Computed values

Calculations on IrNa2Rb2O4 [P21/c, #14] with r2SCAN shifted to the HSE06 gap yield a zero-frequency electronic refractive index of 1.92, a high-frequency dielectric constant ε∞ of 3.68, a refractive index at a wavelength of 589 nm of 2.02, an optical anisotropy Δn in the long-wavelength limit of 0.134, a birefringence Δn at 589 nm of 0.154 and a direct optical absorption onset E_onset at 1 μm⁻¹ of 2.53 eV.
With r²SCAN, we obtain for NpK3O2F5 [I41/amd, #141] an energy separation to the next valence band of the same spin of 0.00 eV and an energy distance to the opposite-spin VBM of 1.20 eV.
Calculations on NaAgMgF4 [Imma] with r²SCAN yield an energy above the convex hull of 63 meV/atom, an E_coh of 4.09 eV/atom and a volumetric mass density of 3.98 g/cm3.
With r²SCAN, we obtain for 9R lithium an unscreened Drude plasma energy of 6.75 eV, a lowest of the three principal unscreened plasma energies of 6.68 eV, a position of the lowest plasmon resonance of 7.34 eV, an interband threshold energy Eib of 0.63 eV, a LSPR quality factor −ε′/ε″ (λ = 633 nm) of 7.8 and a solar energy absorption of an opaque layer of 7 %. Experiment gives Li (Im-3m) a plasma energy of 6.4 eV (by fitting optical data).